First-principles data

CH8N4O4Te [P-1] was studied in rev-vdW-DF2, where its computed lowest direct bandgap equals 3.110 eV.
HfTi7N8O4 [Imm2, #44] was studied in mTASK, where its computed lowest direct bandgap equals 1.436 eV.
Within evGW0@r²SCAN, C2H4N2S2 [P21/c, #14] is found to have a computed lowest direct bandgap of 4.547 eV.
CI2Se4 [Pna21, #33] (at the lattice parameters of CBr2Se4) was studied in DD-r²SCANH, where its computed lowest direct bandgap equals 2.297 eV.
Ag4WO5 [I4/m] (-2% biaxial strain in the (001) plane) was studied in HSE06, where its computed lowest direct bandgap equals 0.644 eV.
KCN [Cc] (at 0.5 GPa) was studied in DD-r²SCANH, where its computed lowest direct bandgap equals 10.16 eV.
Bi2WO6 [C2/m] (-4.5% uniaxial strain along [010], other dimensions held) was studied in PBEsol, where its computed lowest direct bandgap equals 2.115 eV.
Within RS-DDH, C7H11NO5 [P-1, #2] (uniaxially strained by +2% along [010], zero transverse strain) is found to have a computed lowest direct bandgap of 5.636 eV.
Within LDA, ilmenite-type ZnSnO3 is found to have a computed lowest direct bandgap of 1.654 eV. When it is measured, the optical gap is 3.7 eV (at an unstated temperature, by optical absorption).
Within TASK, BaPbSeTe [R3m, #160] is found to have a computed lowest direct bandgap of 2.782 eV.
Within r²SCAN, Li4NCl [R-3m, #166] is found to have a computed lowest direct bandgap of 2.472 eV.
Within HSE06, Sr3CaZr4O12 [P-42m, #111] is found to have a computed lowest direct bandgap of 5.355 eV.
Within HSE06, Fe2As2N3Br3 [P1, #1] (at the lattice parameters of Fe2P2N3Br3) is found to have a computed lowest direct bandgap of 1.938 eV, a hole eff. mass (directional harmonic avg.) of 0.879 m_0 and a highest spin moment of any atom of 3.819 μ_B.
Within r²SCANh, CS14 [R-3m] (at 1 GPa) is found to have a computed lowest direct bandgap of 3.460 eV.
Within HSE06@PBE, HfZrO2Se2 [Pmm2] (at 2.5 GPa) is found to have a computed lowest direct bandgap of 1.836 eV.
K2PbCd2Te4 [C2/m, #12] (uniaxial strain ε = +2% along [100]) was studied in r²SCAN, where its computed lowest direct bandgap equals 1.507 eV.